| compound | symmetry | theory | result | experiment |
|---|---|---|---|---|
| spinel dicobalt titanate | Fd-3m | r2SCAN+rVV10 | maximum magnetic moment on an individual atom 2.54 μB; magnetic polarization J 0.00 T | Co2TiO4 (alloy, Fd-3m): ordered moment = 2.11 μB (for Co, 1.6 K, neutron powder diffraction) |
| Cr4FeGaSi2 | I4/mcm | r²SCAN | maximum magnetic moment on an individual atom 2.71 μB; magnetic polarization J 0.38 T; abs((N_↑ − N_↓)/(N_↑ + N_↓)) at EF 20 %; energy gain of the FM state over the most stable alternative spin configuration -171 meV per magnetic atom | - |
| Eu2Pt2In | C2/c | GGA-PBE | maximum magnetic moment on an individual atom 6.72 μB; magnetic polarization J 1.34 T; abs((N_↑ − N_↓)/(N_↑ + N_↓)) at EF 59 %; energy gain of the FM state over the most stable alternative spin configuration 8 meV per magnetic atom | - |
| GdAu4Zn2 | I4/mmm | r²SCAN | maximum magnetic moment on an individual atom 7.07 μB; magnetic polarization J 0.66 T; abs((N_↑ − N_↓)/(N_↑ + N_↓)) at EF 2 %; energy gain of the FM state over the most stable alternative spin configuration 2 meV per magnetic atom | - |
| Cr2UO6 | P-31m | r2SCAN+rVV10 | maximum magnetic moment on an individual atom 2.28 μB; magnetic polarization J 0.00 T; energy gain of the FM state over the most stable alternative spin configuration -52 meV per magnetic atom | - |
| Gd4CBi2 | I4/mmm | r²SCAN | maximum magnetic moment on an individual atom 7.13 μB; magnetic polarization J 1.81 T; abs((N_↑ − N_↓)/(N_↑ + N_↓)) at EF 89 %; energy gain of the FM state over the most stable alternative spin configuration 18 meV per magnetic atom | - |
| CuFeVO5 | C2/c | r2SCAN+U | maximum magnetic moment on an individual atom 3.97 μB; magnetic polarization J 0.00 T; energy gain of the FM state over the most stable alternative spin configuration -71 meV per magnetic atom | - |
| rutile-type ruthenia | - | r²SCAN | maximum magnetic moment on an individual atom 0.75 μB; magnetic polarization J 0.00 T; abs((N_↑ − N_↓)/(N_↑ + N_↓)) at EF 0.0 %; energy gain of the FM state over the most stable alternative spin configuration -31 meV per magnetic atom | - |